[HSE06] hexagonal La₂Cu₃Si (lanthanum copper silicide) (No. 194), V_Cu× center, 36 atoms per supercell, pure elements as reference (remark: doubtful: it includes the strain energy of another functional's geometry): E_form = 0.8 eV
[PET-MAD-S 1.6 (machine-learned potential)] B5As3Sb2 (C2): K_0 = 120 GPa
[r2SCAN+rVV10] monoclinic ZrSSe (No. 10): computed band gap E_g = 0.7 eV [observed: ZrSSe (alloy, P-3m1): band gap = 1.32 eV (optical absorption)]
[r2SCAN] ScTiCu4GaAl (P4/mmm), Zn substituting for Cu, 1 in 16: lattice constant a = 4.265 Å, c-axis lattice parameter = 6.144 Å, average distance from the dopant site to its 14 nearest neighbors = 2.818 Å, change in cell volume per atom = 0.619 %
[r2SCAN] orthorhombic La₃Zn₂Ga intermetallic (No. 65), (100) surface, film 5.2 angstroms in thickness: computed band gap E_g = 0.0 eV
[r2SCAN] orthorhombic In₃Ga₂P₅ (indium gallium phosphide) (No. 44): electron effective mass = 0.10 m_e
[LDA] cubic NiAsS (No. 198), Ni_As× center, periodic cell with 24 atoms: near-Fermi-level density of states (DOS, window half-width ≈ 0.4 eV) = 0.632 states/eV per atom, net magnetic moment of the simulation cell (spin only) = 0.000 μ_B, max. atomic spin moment m_s = 0.000 μ_B
[r2SCAN] monoclinic K₄TlInCl₆ (potassium thallium indium chloride) (No. 12) (remark: doubtful): electron effective mass = 1.09 m_e